| Formula | Space group | Case | Method | Result | measured |
|---|---|---|---|---|---|
| Al2B2N3Sb | Amm2 | - | DFT (r2SCAN) | density of states within about 0.2 eV of the Fermi energy 0.160 states/eV per atom | - |
| Al₄Sr | #139 | uniaxial [001] strain of +1.5% | DFT (PBE) | strain energy per atom 1.518 meV per atom; σ_uniaxial (tensile > 0) 1.477 GPa | - |
| SiO₂ | #5 | +2% isotropic strain within the (001) plane | DFT (PBE) | mean biaxial stress (tension positive) 2.417 GPa | - |
| SnGe₂SiO₈ | #5 | - | DFT (PBEsol) | m_h* (harmonic average over directions) 3.210 m0 | - |
| W2MoO6 | - | sheet | SCAN | IP 6.74 eV | - |
| FeCo | #65 | uniaxial [001] strain of +0.75% | SevenNet-l3i5 (machine-learned potential) | average volume per atom 11.4 Å3/atom | unstrained FeCo (Pm-3m): volume = 11.66 Å³/atom (diffraction) |
| CoW | #221 | lattice parameters set to TaCo values | DFT (PBEsol) | net magnetization 0.00 μB per atom | - |
| RhRu₃ | #166 | - | DFT (PBE) | density of states within about 0.2 eV of the Fermi energy 1.090 states/eV per atom; average v_F 5.481 10⁵ m/s; directionally averaged bare plasma frequency 8.816 eV; in-plane Drude plasma frequency 9.352 eV; Drude plasma frequency for light polarized along c 7.633 eV; mean ρ_0 × λ over crystal directions 4.216 10⁻¹⁶ Ω m² | - |
| GeSi5C6 | P31m | +1% biaxial strain in the (10-10) plane, other dimensions held | DFT (PBE) | mean nearest-neighbour distance 1.913 angstrom; minimum distance from Si to its nearest neighbors 1.893 angstrom; longest Si bond length in the first coordination shell 1.934 angstrom | - |
| ordered Ge₀.₉Si₀.₁ | #160 | uniaxial [112̄0] strain of +1% | DFT (r2SCAN) | calculated minimum direct band gap 0.572 eV | - |
| WSSe | #6 | -1.2% isotropic strain within the (001) plane | GFN1-xTB (tight binding) | average volume per atom 17.5 Å3/atom | - |
| hexagonal WN | #187 | under biaxial strain of -1.5% in the (112̄0) plane, other dimensions fixed | DFT (PBE) | lowest zone-centre optic mode frequency (negative when imaginary) 493.7 cm⁻¹ | - |
| MnTaPSb | P3m1 | at 2 GPa | DFT-LDA | density of states within about 0.2 eV of the Fermi energy 0.444 states/eV per atom; average v_F 2.965 10⁵ m/s; spin polarization around the Fermi energy -17.54 %; largest atomic spin magnetic moment 1.795 μ_B | - |
| YInN2 | C2/m | +1% uniaxial strain along [100] | DFT (PBEsol) | longest Y bond length in the first coordination shell 2.453 angstrom; mean transverse strain ε_trans -0.236 % | - |
| ordered Sn₀.₅Ge₀.₅O₂ | #65 | +2.25% shear deformation between [100] and [001] | RPBE | calculated band gap 0.48 eV | - |
| Al₂GaLuO₆ | #146 | - | LAK | m_e* 0.39 m0 | - |